According to PET-OMat-S (machine-learned potential), AlGaTi [I4₁/amd, #141] has a bulk modulus of 103 GPa. According to SevenNet-0 (machine-learned potential), Al₄Mn₈TiTa₃ [Pm3̄m, #221] has a bulk modulus of 205 GPa. At the PET-OMat-S (machine-learned potential) level, BiAu₂Pt₂Ba₂AsSb₂ [Pm, #6] shows a bulk modulus of 68 GPa. According to MACE-MPA-0 (machine-learned potential), Ca2MgTl4Al2 [C2/m] has a bulk modulus of 33 GPa. According to LDA, Sn₂GeTeSe₃ [Cm, #8] has a bulk modulus of 51 GPa. According to MACE-MPA-0 (machine-learned potential), Cu₃NiCo₃ [R3m, #160] has a bulk modulus of 170 GPa. According to MACE-MPA-0 (machine-learned potential), VRb₂Se₅ [C2, #5] (remark: not the ground state) has a bulk modulus of 13 GPa. At the HSE06 level, Ti₂SrBaO₆ [R3m, #160] shows a bulk modulus of 125 GPa. According to PBEsol, NiRuGe₄ [I4/mcm, #140] has a bulk modulus of 151 GPa. At the PET-MAD-S 1.6 (machine-learned potential) level, Hf2TiIr2PdZnIn2 [Amm2] shows a bulk modulus of 145 GPa. At the SevenNet-0 (machine-learned potential) level, InZnAgSe₃ [Cm, #8] shows a bulk modulus of 45 GPa. According to PBEsol, Al₂InPSb₂ [Imm2, #44] has a bulk modulus of 58 GPa. At the PBEsol level, Fe₃Ti₂Sc [P4/mmm, #123] shows a bulk modulus of 177 GPa. At the PBEsol level, Zr₂SiGeO₈ [I4̄m2, #119] shows a bulk modulus of 212 GPa. According to PBEsol, Sn₂ZnBeAs₄ [I4̄2m, #121] has a bulk modulus of 65 GPa. At the PBEsol level, Hg₅CdTe₆ [P31m, #157] shows a bulk modulus of 41 GPa. According to r2SCAN, Ti₂CaO₄ [Cmcm, #63] has a bulk modulus of 197 GPa. At the PET-MAD-S 1.6 (machine-learned potential) level, Sc₆Te₂Se [C2/m, #12] shows a bulk modulus of 69 GPa. At the EAM (force field) level, Ag₂Au₃ [I4/mmm, #139] shows a bulk modulus of 139 GPa. At the r2SCAN level, L12 SnNi3 [Pm-3m] shows a bulk modulus of 186 GPa. According to SevenNet-l3i5 (machine-learned potential), FeCd₄OTeSe₃ [P1, #1] has a bulk modulus of 46 GPa. At the PBEsol level, Ti2Ni2Zn3 [R-3m] shows a bulk modulus of 135 GPa. At the rigid-ion Morse (force field) level, Mg2GeO4 [Pbam] shows a bulk modulus of 176 GPa. Experiment gives Mg2GeO4 (Pnma) a bulk modulus of 124.6 GPa (powder, synchrotron XRD in a diamond-anvil cell). According to GFN1-xTB (tight binding), ordered PbSe₀.₂₅Te₀.₇₅ [Cmmm, #65] has a bulk modulus of 96 GPa. At the PET-MAD-S 1.6 (machine-learned potential) level, TaRhZn2 [Cmm2] (remark: doubtful: it relaxed to a cell whose proportions differ from the given one's by over 8%) shows a bulk modulus of 136 GPa. At the PBEsol level, RuFe₅Ti₃Ge₃ [Imm2, #44] shows a bulk modulus of 236 GPa. According to PET-MAD-S 1.6 (machine-learned potential), Li₂CsSb [Pmmn, #59] has a bulk modulus of 15 GPa. At the PET-OMat-S (machine-learned potential) level, NiIrO₄ [P2/c, #13] shows a bulk modulus of 147 GPa. According to PBEsol, Fe₂Mn₃Ge₃ [Fmmm, #69] has a bulk modulus of 227 GPa. According to PBEsol, Pt₂GeSi₂ [P2₁/m, #11] has a bulk modulus of 146 GPa. At the MACE-MPA-0 (machine-learned potential) level, Ga₂Y₆Se₉S₃ [P1, #1] shows a bulk modulus of 51 GPa. According to PET-OMat-S (machine-learned potential), Ni₄Fe [C2/m, #12] has a bulk modulus of 162 GPa.